Simulation summary

FeSi-type OsSi (space group P213) | DFT-HSE06 | volume: 13.4 Å³ per atom [experiment: volume 13.22 Å³/atom (diffraction)]
(1 1 0) zinc metatitanate surface (space group Cmc2₁, no. 36), 11.8 Å thin film | HISS | computed band gap: 5.18 eV [experiment: bulk ZnTiO3 (R-3): band gap 3.1 eV]